Simulation summary

crystal & space group & system & theory & remark & cell volume per atom [A^3/atom] & measured \\
\hline
CaCl6CsSb & P312 & biaxially strained by +1% in the (0001) plane & DFT-r2SCAN & - & 36.8 & - \\
scandium indium sulfide ScInS2 & P63/mmc & biaxially strained by -1% in the (10-10) plane & PET-OMAD-S (machine-learned potential) & - & 21.2 & - \\
α-tellurium dioxide & - & - & DFT-HSE06 & - & 15.2 & volume = 14.66 Å³/atom (diffraction) \\
PTeU & I4/mmm & - & PET-OMat-S (machine-learned potential) & - & 23.3 & volume = 23.85 Å³/atom (diffraction) \\
intermetallic Mg3Sc4Al & P4/mmm & - & DFT-HSE06 & - & 22.2 & - \\
intermetallic Ba2Cu4Sn3Bi & P-4m2 & biaxially strained by -2% in the (100) plane & PET-MAD-S 1.6 (machine-learned potential) & - & 23.6 & - \\
SiO2 & C2/m & - & rigid-ion Morse (force field) & - & 19.5 & volume = 18.43 Å³/atom (298 K, diffraction) \\
TiPdGe & P-62m & +0.8% uniaxial strain along [0001] & SevenNet-l3i5 (machine-learned potential) & - & 15.9 & unstrained TiPdGe (P-62m): volume = 15.52 Å³/atom (293 K, diffraction) \\
Hg2MgSSe2 & Cmc21 & - & DFT-r2SCAN & - & 27.2 & - \\
CuAu5In2 & Pmm2 & -1% biaxial strain in the (010) plane & DFT-PBEsol & - & 17.2 & - \\
Cd5MgS4Te2 & P3m1 & - & AM05 & - & 28.1 & - \\
half-Heusler ErNiSb & F-43m & - & DFT-r2SCAN & - & 20.7 & volume = 20.55 Å³/atom (diffraction) \\
C10H6Br2AuI4N2 & P-1 & - & rVV10 & - & 18.0 & - \\
C4H20B4Cl2N2O6 & P-1 & ε_[010] = +0.8%, uniaxial & PET-OMat-S+D3(BJ) (machine-learned potential) & - & 9.5 & - \\
intermetallic TaMnNi2 & P4/mmm & - & PET-OMat-S (machine-learned potential) & - & 12.6 & - \\
ordered Hf0.5Zr0.5Si & P4/mmm & ε_[100] = +3%, uniaxial & SevenNet-l3i5 (machine-learned potential) & - & 19.6 & - \\
intermetallic Rh5RuAl6 & Cmmm & - & DFT-PBEsol & - & 13.1 & - \\
HfTiRuCo & P4mm & - & TM & - & 14.8 & - \\
calcium platinum oxide CaPtO3 & P63mc & - & DFT-r2SCAN & - & 14.2 & CaPtO3 (Cmcm): volume = 11.40 Å³/atom (diffraction) \\
Bi3S4 & R-3m & -1.6% biaxial strain in the (0001) plane & DFT (LDA) & - & 24.5 & - \\
intermetallic WNi8 & I4/mmm & - & DFT-HSE06 & - & 10.9 & - \\
scandium nickel vanadium oxide Sc2NiVO6 & R3 & - & DFT-PBEsol & doubtful & 10.4 & - \\
Ca3Au2AgTl3 & P-62m & - & SG4 & - & 23.8 & - \\
intermetallic VIr3 & I4/mmm & - & DFT-r2SCAN & - & 13.9 & VIr3 (Pm-3m): volume = 13.83 Å³/atom (diffraction) \\